Computed values

1. rhombohedral N4Ti5 (R-3m): r²SCAN D_calc 5.21 g cm⁻³, formation energy with respect to competing phases 67 meV atom⁻¹, cohesive energy of the solid 6.48 eV/atom, density of states at the Fermi level 0.58 per eV per atom
2. clinopyroxene O3SiZn, (100) face: r2SCAN+rVV10 surface formation energy 1.20 J/m2
3. Ni7B3 (P63mc), (11-22) surface, no spin: r²SCAN surface formation energy 2.53 J/m2
4. orthorhombic Mn2Ni (Pnma), (210) face: r²SCAN r²SCAN ΔE_ads(F) -1.58 eV
5. orthorhombic La4O9Zn3 (Pnma): r²SCAN net magnetic moment μ 0.00 μ_B/atom
6. rhombohedral OZr3 (R32): r²SCAN D_calc 6.69 g cm⁻³, formation energy with respect to competing phases -12 meV atom⁻¹, cohesive energy of the solid 6.48 eV/atom, density of states at the Fermi level 0.37 per eV per atom
7. trigonal Ag3As2Sr (P-3m1): r2SCAN+rVV10 (remark: with most of the surface rearranged) Wulff-averaged surface energy 0.769 J/m2, surface area fraction of the dominant form on the equilibrium crystal shape 34 %, flatness of the Wulff construction 1.12, elongation of the Wulff polyhedron 1, Wulff crystal sphericity 0.94, formation energy of a 5 nm nanoparticle -0.248 eV/atom
8. rhombohedral Bi16Gd15LaO48 (R3): r²SCAN K_0 73 GPa
9. tetragonal BeMgP4Sn2 (I-4): r2SCAN+rVV10 K_0 72 GPa
10. TaRuB (Pmma), (311) surface, slab: large: BEEF-vdW, on RPBE's structures BEEF-vdW hydrogen adsorption energy E_ads -0.82 eV, BEEF-vdW nitrogen adsorption energy E_ads -1.78 eV, BEEF-vdW adsorption energy of H relative to that of N 0.967 eV
11. monoclinic Al4Ca12Fe3InO48Si4Zr8 (C2): r2SCAN+U K_0 131 GPa
12. Ga4V2O9 (C2/m), (100) surface, on: cation: r2SCAN+U adsorption energy of H2O at a cation site -0.83 eV, adsorption energy of NH3 at a cation site -1.11 eV, relative energy of adsorption ΔE_ad(H2O) − ΔE_ad(NH3) at a surface metal or metalloid ion 0.28 eV
13. cubic Eu3InO (Pm-3m), (210) face: r2SCAN+rVV10 surface formation energy 0.98 J/m2
14. rutile O2Sn (P4_2/mnm), substitutional Sb on the Sn site: the study of a defect (r2SCAN, against HSE06's band edges) defect formation energy E_f (E_F at midgap, most favorable chemical potentials) -1.49 eV
15. Y8Sc23RuO48 (P2): r²SCAN D_calc 4.31 g cm⁻³, formation energy with respect to competing phases 51 meV atom⁻¹, cohesive energy of the solid 7.08 eV/atom
16. tetragonal HgMg2S4Zn (I-42m): DD-r2SCANH with spin-orbit coupling calculated band gap E_g 3.36 eV
17. monoclinic BiLuO6Sr2 (P2_1/c), spin-restricted: r²SCAN formation enthalpy -2.67 eV/atom
18. LiEr3Ir2 (P-3m1): r²SCAN formation enthalpy -0.82 eV/atom
19. triclinic As12Be8P4SiSn7 (P1): r2SCANh formation enthalpy -0.27 eV/atom
20. alpha-AsMn (P6_3/mmc): r²SCAN volume per atom 17.3 Å³/atom [measured: AsMn (Pnma): volume = 16.73 Å³/atom (diffraction)]
21. monoclinic LaOSb (P2_1/m), neutral La vacancy, La-rich growth conditions: r²SCAN energy of formation 5.16 eV
22. LiPbI3 (P21/m): r2SCAN+rVV10 K_0 14 GPa
23. tetragonal Al4Ca (I4/mmm): r²SCAN net magnetic moment μ 0.00 μ_B/atom
24. cubic ordered Ga0.25Al0.75Sb (P-43m): derived from HSE06, and from the study of doping limits (r2SCAN+rVV10, against HSE06's band edges) separation of the n-type and p-type Fermi-level pinning energies 2.07 eV
25. Cu2GeTeS2 (Cmc21): r²SCAN elastic shear modulus 33 GPa, E-modulus 85 GPa
26. orthorhombic InYZr2 (Cmcm): r²SCAN D_calc 6.16 g cm⁻³, formation energy with respect to competing phases 41 meV atom⁻¹, cohesive energy of the solid 4.78 eV/atom, density of states at the Fermi level 0.75 per eV per atom
27. orthorhombic CdGaSbTe (Pmn2_1): r2SCAN+rVV10 formation enthalpy -0.33 eV/atom
28. tetragonal Nb4Si3V (I4/mcm): r²SCAN elongation of the Wulff polyhedron 1, flatness of the Wulff construction 1.052, surface area fraction of the dominant form on the equilibrium crystal shape 30 %, Wulff-averaged surface energy 2.48 J/m2, formation energy of a 5 nm nanoparticle -0.419 eV/atom, Wulff crystal sphericity 0.98
29. monoclinic SbSe2 (C2/m), orbitals: Sb Se: r2SCAN+D3 Sb p contribution to the monolayer conduction band minimum 57 %, Se s-orbital character of the CBM in the freestanding monolayer 6 %, Se p contribution to the monolayer conduction band minimum 31 %
30. CdTe: r²SCAN K_0 40 GPa [measured: bulk modulus = 42.1 GPa]
31. tetragonal P4Si3 (I-42m), (100) face: r²SCAN surface formation energy 0.96 J/m2
32. B33 AlZr: r²SCAN average energy of a set of vacancies 2.48 eV